Calculated properties

compound; symmetry; system; experiment; method; remark; result
Na2HgBr2Cl2; Cmmm; -; -; AM05; -; effective mass of electrons 0.39 m_0
rhombohedral Ba₃SeO₆; R3̄; -; -; r2SCAN+rVV10; -; calculated Eg 3.54 eV
C40 VSi2; P6222; +2.25% shear strain between [11-20] and [1-100]; -; HSE12s; -; lowest ω_opt(Γ) (< 0 if imaginary) 165.7 cm^-1
CsAgAu2Se2; C2/m; -; -; DFT (PBEsol); -; bulk modulus 12 GPa
Pt2CdGa2; P-3m1; -; -; PET-OMat-S (machine-learned potential); -; "polycrystalline shear modulus in the Voigt-Reuss-Hill approximation 28.51 GPa; Young's modulus (Voigt–Reuss–Hill average) 78.99 GPa; elastic stiffness constant C11 148.2 GPa; elastic stiffness constant C12 86.41 GPa; elastic stiffness constant C13 102.4 GPa; elastic stiffness constant C33 159.2 GPa"
rhombohedral ordered Rb₀.₅K₀.₅H; R3m; -; -; HSE06+BSE; -; "binding energy of the lowest zero-momentum exciton 0.976 eV; EX (lowest bright state) 3.253 eV; refractive index n at 589 nm with electron-hole interaction 2.018"
trigonal AlSiCN; P3m1; -; -; PET-OMAD-S (machine-learned potential); without LO-TO splitting; highest optical phonon frequency at Γ 788 cm^-1
monoclinic LaBiInS₄Cl; Cm; -; -; DFT (r2SCAN); -; "avg. distance from Bi to its 3 NNs 2.666 angstrom; avg. distance from La to its 3 NNs 2.869 angstrom"
monoclinic Ba₃In₂As₂P₂; C2; -; -; DD-r2SCANH; -; calculated Eg 1.85 eV
HfW4VN6; P3m1; on the lattice of HfTi4VN6; -; DFT (r2SCAN); -; average DOS within approximately ±0.4 eV of the Fermi level 0.492 states/eV per atom
monoclinic Pb₂Zn₂STe₂Se; Pm; -; -; TPSSh; -; calculated Eg 1.19 eV
rhombohedral InAl₃BP₅; R3m; -; -; PET-OMat-S (machine-learned potential); without LO-TO splitting; highest optical phonon frequency at Γ 701 cm^-1
TiSnTaSe6; P3m1; +1% biaxial strain in the (10-10) plane; -; HSE06+D3(BJ); -; calculated Eg 0.00 eV
orthorhombic Ag₃PS₄; Pmn2₁; under biaxial strain of +1% in the (100) plane; unstrained Ag3PS4 (Pmn21): band gap 2.43 eV (powder, diffuse reflectance); HISS; -; calculated direct gap Eg,dir 2.740 eV
orthorhombic Li₂O; Pnma; -; -; DFT (r2SCAN); -; longest Li–neighbour distance in the first coordination sphere 2.074 angstrom
cubic Al₂Zr₂O₇; Fd3̄m; -; -; optB88-vdW; doubtful: it includes the strain energy of another functional's geometry; enthalpy of formation -2.69 eV atom⁻¹
monoclinic GaTaO₄; C2/m; -; -; BEEF-vdW; -; cell volume per atom 12.9 A^3/atom
tetragonal Cs₂SCl₄Br₂; I4/mmm; -; -; DFT (PBEsol); -; cell volume per atom 30.4 A^3/atom
rhombohedral Ca₂AsPS₆; R3; under biaxial strain of +0.5% in the (0001) plane; -; rVV10; -; lowest ω_opt(Γ) (< 0 if imaginary) 42.33 cm^-1
monoclinic SnSi₆C; Pm; under biaxial strain of -0.75% in the (100) plane; -; WC; -; "energy relative to the unstrained structure 1.507 meV/atom; average in-plane normal stress (+ tensile, − compressive) -1.751 GPa"
Heusler TiCu₂Al; -; -; -; hybrid DFT (HSE06); -; lowest ω_opt(Γ) (< 0 if imaginary) 146.5 cm^-1
orthorhombic Cd₂PtO₄; Pbam; -; -; DFT (r2SCAN); -; enthalpy of formation -1.06 eV atom⁻¹
monoclinic SrNbF₇; P2₁/m; -; -; DFT (PBEsol); -; enthalpy of formation -3.46 eV atom⁻¹
AgYGaSn; Pmmm; -; -; hybrid DFT (HSE06); -; "average DOS within approximately ±0.2 eV of the Fermi level 0.308 states/eV per atom; average vF 8.803 10⁵ m/s"
tetragonal Hf₂Si; I4/mcm; biaxially strained by +2.4% in the (001) plane, cell otherwise fixed; -; BEEF-vdW; -; "average DOS within approximately ±0.2 eV of the Fermi level 0.375 states/eV per atom; energy relative to the unstrained structure 22.41 meV/atom; average in-plane normal stress (+ tensile, − compressive) 7.703 GPa"
cubic CaPdF₆; Fm3̄m; under biaxial strain of +2% in the (111) plane; -; LC-ωPBE; -; calculated Eg 10.17 eV
tetragonal Hf₃Rh₂Cu; P4/mmm; -; -; OFR2; -; average DOS within approximately ±0.4 eV of the Fermi level 0.741 states/eV per atom
orthorhombic TiCoPtAl; F222; -; -; DFT (LDA); -; calculated Eg 0.00 eV
4H-ZnS; -; under biaxial strain of +1.2% in the (0001) plane; unstrained ZnS (4H, P63mc): band gap 3.85 eV; mBEEF; -; calculated direct gap Eg,dir 3.034 eV
trigonal Ta₂Si₃C₅; P3m1; -; -; DFT (PBEsol); without LO-TO splitting; highest optical phonon frequency at Γ 797 cm^-1
rhombohedral YZrCo₃Al; R3m; -; -; r2SCAN+rVV10; -; cell volume per atom 14.8 A^3/atom
wurtzite InP; -; -2.4% strain along the [112̄0] axis, no transverse cell relaxation; -; DFT (PBEsol); -; "energy relative to the unstrained structure 5.301 meV/atom; uniaxial stress (+ tensile, − compressive) -2.834 GPa"